{"compound": "Ca2WSeO8", "space_group": "P2/c", "system": "+0.75% uniaxial strain along [100]", "method": "r2SCAN", "CBM effective mass [m0]": 1.06}
{"compound": "NbLu₃O₇", "space_group": "Pnma, no. 62", "system": "in the La₃NbO₇ lattice", "method": "PBEsol", "remark": "doubtful", "average nearest-neighbor distance ⟨d_NN⟩ [Å]": 2.083}
{"compound": "WNbTi₂C₃", "space_group": "Cm, no. 8", "system": "ε_biax = +2.4% in the (001) plane", "method": "PET-MAD-S 1.6 (machine-learned potential)", "energy relative to the unstrained structure [meV atom⁻¹]": 17.11, "average of the two in-plane principal stresses (tension taken as positive) [GPa]": 9.545}
{"compound": "FeBaSbO₆", "space_group": "P312, no. 149", "system": "in the ferromagnetic phase", "method": "WC", "total magnetic moment per atom [μB per atom]": 0.3}
{"compound": "GaFeMo", "space_group": "I4mm, no. 107", "method": "PBEsol", "remark": "doubtful; without LO-TO splitting", "highest Γ-point phonon frequency [cm^-1]": 272}
{"compound": "GaCuMn₂", "space_group": "F-43m, no. 216", "method": "MVS", "total magnetic moment per atom [μB per atom]": 0.1}
{"compound": "CdCs₂S₂", "space_group": "Ibam, no. 72", "method": "HSE06", "volume per atom [A^3/atom]": 36}
{"compound": "ZnRu₂CrN", "space_group": "P4/mmm, no. 123", "method": "AM05", "total magnetic moment per atom [μB per atom]": 0.4}
{"compound": "monoclinic HfO₂", "space_group": "P2₁/c, no. 14", "system": "ε_biax = -1.5% in the (001) plane", "method": "GW (G0W0 from PBE)", "calculated lowest direct bandgap [eV]": 5.762, "expt.": "unstrained HfO2 (monoclinic, P21/c): smallest direct gap = 5.61 eV (powder, 300 K, diffuse reflectance)"}
{"compound": "NiFe₄", "space_group": "I4/m, no. 87", "method": "EAM (force field)", "remark": "without LO-TO splitting", "highest Γ-point phonon frequency [cm^-1]": 294}
{"compound": "Co₄MoTi₅", "space_group": "P4/mmm, no. 123", "system": "ε_biax = +0.75% in the (001) plane", "method": "SevenNet-0 (machine-learned potential)", "energy relative to the unstrained structure [meV atom⁻¹]": 0.603, "average of the two in-plane principal stresses (tension taken as positive) [GPa]": 0.955}
{"compound": "ordered W₀.₅Mo₀.₅Se₀.₇₅Te₁.₂₅", "space_group": "P3m1, no. 156", "system": "(0001) biaxial strain, ε_∥ = -4.5%, ε_⊥ = 0", "method": "r²SCAN+rVV10", "average nearest-neighbor distance ⟨d_NN⟩ [Å]": 2.605, "shortest W nearest-neighbour distance [Å]": 2.523, "maximum first-shell bond length around tungsten [Å]": 2.698}
{"compound": "Cs2NaLi2Br5", "space_group": "P1", "method": "HSE12", "calculated energy band gap [eV]": 5.8}
{"compound": "C₂F₆Hg₂O₆S₂", "space_group": "P-1, no. 2", "system": "under an applied pressure of 1.5 GPa", "method": "LDA", "volume per atom [A^3/atom]": 13, "expt.": "C2F6Hg2O6S2 (P-1) at ambient pressure: volume = 15.53 Å³/atom (diffraction)"}
{"compound": "Ca2BO3F", "space_group": "R-3c", "method": "PBEsol", "Voigt–Reuss–Hill shear modulus [GPa]": 8.28, "Hill-averaged Young's modulus [GPa]": 23.66, "c11 [GPa]": 80.15, "c12 [GPa]": 43.11, "c13 [GPa]": 44.68}
{"compound": "ordered K₀.₅Na₂.₅As", "space_group": "Immm, no. 71", "method": "r²SCAN0", "volume per atom [A^3/atom]": 31}